Simulation summary

GeO2 [Pbca] by DFT-HSE06 -> volume 9.6 Å3/atom [experimental value: GeO2 (P42/mnm): volume 9.26 Å³/atom (diffraction)]